Task: estimate the hybrid DFT (HSE06) result for the (100) surface of Rb2PdSSe (space group Cmc21) (3.7 Å film).
Answer: computed smallest direct gap 1.499 eV

Experimentally, bulk Cd2ZnSe3 (alloy, P63mc) has a band gap of 1.99 eV (295 K, photoluminescence).
Task: estimate the hybrid DFT (HSE06) result for the (110) face of cadmium zinc selenide (Cd₂ZnSe₃) (space group Cmc2₁, no. 36) (4.1 Å thick layer).
Answer: computed smallest direct gap 3.279 eV

Q: What does DFT (r2SCAN) give for the Sc₄C₂SbTe (11-20) surface (space group P-6m2, no. 187) (6.9 Å thick layer)?
A: The computed smallest direct gap is 0.839 eV.

Task: estimate the N12-SX result for the (11-20) face of potassium iridium selenide (KIrSe₂) (space group R-3m, no. 166) (9.7 Å thick layer).
Answer: computed smallest direct gap 1.143 eV